DFT-PBEsol gives WMo₅N₆ (C2/m, No. 12) (uniaxial strain ∥ [001]: +3%) a calculated band gap of 0.0 eV.

DFT-PBE gives CaIrSi₃ (I4mm, No. 107) a calculated band gap of 0.0 eV. Experimentally, it has a band gap of 0 eV (a metal, no gap).

DFT-r2SCAN gives a sheet of MgP₂SnS₆ (biaxially strained in plane by -1.6%) a calculated band gap of 2.1 eV.

DFT-HSE06 predicts that ZnGaS₂Cl (P2/m, No. 10) (P = 3 GPa) has a calculated band gap of 1.9 eV.